When GaAl4PAs4 (R3m) is calculated with PET-OMat-S+D3(BJ) (machine-learned potential), the volume is 22.3 Å³/atom.
We ran HSE03 on Ti2SeS (P-6m2) and found that its calculated band gap is 0.00 eV.
When PbMoO3 (Pm-3m) (external pressure of 20 GPa) is calculated with SCAN, the volume is 11.7 Å³/atom.
Measurements on MgSiO3 (enstatite (orthorhombic), Pbca) find a formation enthalpy of -1545.6 kJ/mol (298.15 K). When MgSiO3 (R3c) is calculated with r2SCAN meta-GGA (remark: doubtful: it includes the strain energy of another functional's geometry), the energy of formation is -2.90 eV/atom.
When NiCuAl (I4mm) (+2% biaxial strain in the (100) plane, other dimensions held) is calculated with LDA (VWN), the density of states within about 0.2 eV of the Fermi level is 0.455 states/eV per atom and the mean Fermi velocity is 6.457 10⁵ m/s.
We ran RPBE on TiNbCl6 (Fm-3m) and found that its energy of formation is -1.37 eV/atom.
When a 2D form of WNI is calculated with DFT-LDA (remark: doubtful), the work function is 5.30 eV.
We ran WC on LiAlFe4Se8 (F-43m) and found that its net moment is 0.30 μB/atom.
Experiment gives NiFe (P4/mmm) a volume of 11.49 Å³/atom (diffraction). We ran DFT-LDA on L10 NiFe and found that its volume is 10.3 Å³/atom.
When 1T-TaS2 (P-3m1) is calculated with DFT-LDA, the elastic constant C13 is 21.51 GPa, the elastic constant C33 is 84.10 GPa, the elastic constant C44 is 32.80 GPa and the Poisson's ratio (Hill average) is 0.195.
When Pb2NiWO6 (Fm-3m) (uniaxially strained by +2% along [001]) is calculated with r2SCAN meta-GGA, the volume is 12.6 Å³/atom.
When InAlN2 (P3m1) is calculated with PET-MAD-S 1.6 (machine-learned potential), the volume is 12.9 Å³/atom.
When CuPt-ordered In2PAs ((0001) in-plane biaxial strain of +2%) is calculated with MACE-MPA-0 (machine-learned potential), the energy relative to the unstrained cell is 7.958 meV/atom and the mean in-plane stress, positive in tension is 2.211 GPa.
We ran DFT (PBEsol) on rock-salt InN ((001) in-plane biaxial strain of +2.4%) (remark: doubtful) and found that its density of states within about 0.2 eV of the Fermi level is 0.017 states/eV per atom.
When Cs3IBr2 (P-6m2) is calculated with DFT-LDA, the volume is 45.6 Å³/atom.
When NbMo (Pm-3m) is calculated with DFT (PBE), the volume is 16.9 Å³/atom.